{"formula": "BaSnZnSb2", "sg": "No. 36", "xc": "r2SCAN meta-GGA", "theoretical VBM–CBM gap [eV]": 0.00}
{"formula": "Hf3Cu5", "sg": "P4/mmm", "xc": "SOGGA", "theoretical VBM–CBM gap [eV]": 0.00}
{"formula": "nickel monosilicide", "case": "thin (001)-oriented layer, about 8 Å thick, with titanium in place of the outermost nickel", "xc": "r2SCAN meta-GGA", "theoretical VBM–CBM gap [eV]": 0.00}
{"formula": "Au3Ge2", "sg": "No. 2", "case": "(110) slab, 8.9 Å thick", "xc": "HSE06 hybrid DFT", "theoretical VBM–CBM gap [eV]": 0.00}
{"formula": "Ti2Co3NiSi2Ge2", "sg": "C2", "xc": "HSE06 hybrid DFT", "theoretical VBM–CBM gap [eV]": 0.00}
{"formula": "TiV2WSi2", "sg": "No. 6", "xc": "r2SCAN+SOC", "theoretical VBM–CBM gap [eV]": 0.00}
{"formula": "BaAg", "case": "thin (010)-oriented layer, film thickness ~10 Å", "xc": "optB88-vdW", "theoretical VBM–CBM gap [eV]": 0.00}
{"formula": "AuBi", "case": "thin (001)-oriented layer, film thickness ~12 Å", "xc": "HSE06 hybrid DFT", "theoretical VBM–CBM gap [eV]": 0.00}
{"formula": "InAlTe2", "sg": "R3m", "case": "(11-20) surface, 4.1 Å film", "xc": "DFT (PBEsol)", "theoretical VBM–CBM gap [eV]": 0.62}
{"formula": "Al5InGa2P2As6", "sg": "No. 8", "xc": "r2SCAN0", "theoretical VBM–CBM gap [eV]": 2.72}
{"formula": "WNbV2C3", "sg": "Cm", "xc": "r2SCAN meta-GGA", "theoretical VBM–CBM gap [eV]": 0.00}
{"formula": "WNi3", "sg": "No. 194", "xc": "DFT (PBEsol)", "theoretical VBM–CBM gap [eV]": 0.00}
{"formula": "HfZrTaS6", "sg": "No. 149", "case": "nanosheet, layer count 1", "xc": "vdW-DF-cx", "theoretical VBM–CBM gap [eV]": 0.00}
{"formula": "Sc3BiS6", "sg": "P21/m", "case": "(010) surface, 3.8 Å film", "xc": "r2SCAN+rVV10", "theoretical VBM–CBM gap [eV]": 2.48}
{"formula": "SrMgBiI", "sg": "R-3m", "case": "sheet, 1 layer", "xc": "HSE06+D3", "theoretical VBM–CBM gap [eV]": 1.91}
{"formula": "BaLaPSe", "sg": "No. 160", "xc": "B3PW91", "theoretical VBM–CBM gap [eV]": 1.91}
{"formula": "L12 YbIn3", "xc": "HISS", "theoretical VBM–CBM gap [eV]": 0.00}
{"formula": "HfSn3S4Se4", "sg": "No. 8", "case": "nanosheet, layer count 1", "xc": "HSE06+D3", "theoretical VBM–CBM gap [eV]": 1.22}
{"formula": "NaPdTl2F6", "sg": "No. 139", "case": "(100) slab, 8.9 Å thick", "xc": "HSE06 hybrid DFT", "theoretical VBM–CBM gap [eV]": 0.00}
{"formula": "K5PtAgO2", "sg": "No. 123", "xc": "DFT (PBEsol)", "theoretical VBM–CBM gap [eV]": 0.00}
{"formula": "Cd6S5Te", "sg": "No. 5", "case": "(100) slab, 6.3 Å thick", "xc": "DFT (PBEsol)", "theoretical VBM–CBM gap [eV]": 1.50}
{"formula": "Cd3S2Se", "sg": "No. 43", "case": "(010) slab, 6.3 Å thick", "xc": "HSE12", "theoretical VBM–CBM gap [eV]": 2.92}
{"formula": "CaNbRh2", "sg": "No. 123", "case": "(110) slab, 11.1 Å thick", "xc": "HSE06 hybrid DFT", "theoretical VBM–CBM gap [eV]": 0.00}
{"formula": "ZnBi2F12", "sg": "P-1", "xc": "HSE06+D3(BJ)", "theoretical VBM–CBM gap [eV]": 4.33}
{"formula": "Fe6Co", "case": "thin (11-20)-oriented layer, parent-cubic {321} orientation, with a thickness of about 10 Å", "xc": "HSE12s", "theoretical VBM–CBM gap [eV]": 0.00}
{"formula": "La3Al4", "sg": "No. 71", "xc": "SG4", "theoretical VBM–CBM gap [eV]": 0.00}
{"formula": "alpha-osmium tetraphosphide", "case": "(010) slab, 4.7 Å thick", "xc": "HSE06 hybrid DFT", "theoretical VBM–CBM gap [eV]": 0.83, "experiment": "bulk OsP4 (r, CdP4 type, P21/c): band gap = 0.4 eV (powder, 300 to 500 K, thermal gap, twice the resistivity activation energy, resistivity vs temperature)"}
{"formula": "ScIn3GaN5", "sg": "No. 44", "case": "(100) slab, 3.4 Å thick", "xc": "HSE06 hybrid DFT", "remark": "doubtful: the cells may differ in a second way, such as a distortion that only some of them made, so their differences needn't come from the stated change", "theoretical VBM–CBM gap [eV]": 1.91}
{"formula": "TiNb2", "sg": "No. 63", "xc": "DFT (PBEsol)", "theoretical VBM–CBM gap [eV]": 0.00}
{"formula": "GaAl2P3", "sg": "No. 9", "xc": "WC", "theoretical VBM–CBM gap [eV]": 1.48}
{"formula": "tantalum diselenide", "sg": "No. 187", "case": "nanosheet, 4 ML", "xc": "HSE06+D3(BJ)", "theoretical VBM–CBM gap [eV]": 0.00, "experiment": "bulk TaSe2 (P63/mmc): band gap = 0 eV (a metal, no gap)"}
{"formula": "KNaCdSnS4", "sg": "No. 82", "case": "(100) slab, 7.0 Å thick", "xc": "SCAN+rVV10", "theoretical VBM–CBM gap [eV]": 2.46}